Calculated properties

r2SCAN meta-GGA run on HgZn4S2Te3 (space group R3m) finished: cell volume per atom = 26 A^3/atom
HSE06 hybrid DFT run on ZrCoNi (space group Cmcm) finished: cell volume per atom = 14 A^3/atom
SevenNet-l3i5 (machine-learned potential) run on η-AuSn4 (space group Ccce), +3.6% uniaxial strain along [100] finished: cell volume per atom = 27 A^3/atom [measured: unstrained AuSn4 (Aea2): volume = 24.84 Å³/atom (diffraction)]
r2SCAN meta-GGA run on zinc telluride (space group P6_422), -3% biaxial strain in the (10-10) plane finished: cell volume per atom = 25 A^3/atom [measured: unstrained ZnTe (F-43m): volume = 28.08 Å³/atom (diffraction)]
HISS+SOC run on Pd6AuCu (space group P4/mmm) finished: cell volume per atom = 15 A^3/atom
optB86b-vdW run on LiVIrAl (space group F-43m) finished: cell volume per atom = 13 A^3/atom
r2SCAN meta-GGA run on RbHg2AlTe4 (space group I222) finished: cell volume per atom = 38 A^3/atom
MACE-MPA-0 (machine-learned potential) run on Mn2CoGe (space group P4/mmm) finished: cell volume per atom = 12 A^3/atom